Crystal  Symmetry  System  Functional  Remark  Result  lab value
(1 0 0)-oriented cubic Cr₃Co₂SiC surface  No. 227  -  r2SCAN meta-GGA  -  workfunction 3.75 eV  -
trigonal Bi₂SnO₆ (bismuth tin oxide)  No. 149  -  AFQMC on cohesion (with the RPA's size correction)  -  cohesive energy from auxiliary-field quantum Monte Carlo 4.08 eV/atom; fraction of the cohesive energy due to electron correlation 62 %  -
triclinic Mg₆ZnFe₁₇O₃₁N  No. 1  -  r2SCAN meta-GGA  -  enthalpy of formation -1.87 eV/atom  -
rhombohedral Bi₂Po₂S  No. 166  -  r2SCAN+D4  -  B_0 30 GPa  -
NaZnBi  Pnma  (210) surface  r2SCAN+rVV10  -  specific surface energy 0.49 J m-2  -
rhombohedral V₇Mn₈Si (vanadium manganese silicide)  No. 166  -  r2SCAN meta-GGA  -  ρ_calc 6.51 g/cm3; formation energy with respect to competing phases 2 meV atom⁻¹; E_coh per atom 4.23 eV/atom; DOS at E_F 0.44 per eV per atom  -
orthorhombic YMo₄N₅ (yttrium molybdenum nitride)  No. 51  -  r2SCAN meta-GGA  -  atomic volume 12.1 A^3/atom  -
orthorhombic FrNdCdPo₂Te  No. 63  -  HSE06 hybrid DFT  4f levels left out  calculated smallest valence-to-conduction band separation at the same k-point 1.75 eV; bandgap calculated with spin–orbit coupling (SOC) 1.17 eV  -
orthorhombic CoRhGe (cobalt rhodium germanide)  No. 62  double counting: fixed, bands: r2scan, kelvin: 600  r2SCAN+DMFT at 600 K with a fixed double counting, paramagnetic  -  band gap of the paramagnetic state from DMFT 0.0 eV; maximum single-axis long-lived local moment of the paramagnetic phase from DMFT 0.40 Bohr magnetons; largest instantaneous local magnetic moment along one axis from DMFT 1.44 Bohr magnetons  -
hexagonal tungsten bronze-type AlF₃  -  -  r2SCAN meta-GGA  -  ρ_calc 2.86 g/cm3; formation energy with respect to competing phases 8 meV atom⁻¹; E_coh per atom 5.42 eV/atom  AlF3 (R-3c): cohesive energy 5.35 eV per atom (heats of formation); AlF3 (trigonal, R-3c): density 3.1 g/cm³
orthorhombic AgSc₂O₂(PO₄)  No. 19  -  r2SCAN+rVV10  -  atomic volume 11.9 A^3/atom  -
HgZn4Se5  C2  -  r2SCAN+rVV10  -  ρ_calc 6.03 g/cm3; formation energy with respect to competing phases 12 meV atom⁻¹; E_coh per atom 2.80 eV/atom  -
rhombohedral Sr-Sn compound SrSn₆  No. 166  -  HSE06 with spin-orbit coupling  -  bandgap calculated using HSE06 with SOC 0.00 eV; E_inv (HSE06, negative for inverted bands) -0.22 eV  -
hexagonal Li₂O (lithium oxide)  No. 194  -  r2SCAN meta-GGA  -  atomic volume 7.6 A^3/atom  Li2O (Fm-3m): volume 8.22 Å³/atom (diffraction)
CuSiO3  Pmma  double counting: following, bands: r2scan, kelvin: 600  r2SCAN+DMFT at 600 K  -  magnetic-ion share of the DMFT DOS at the gap edge where that share is smaller (0 if gapless or if a wide band sets the gap) 44 %  -
Ti5Fe2GeC5  P4/mmm  -  DFT (PBEsol)  -  magnetic moment per atom 0.00 μB/atom  -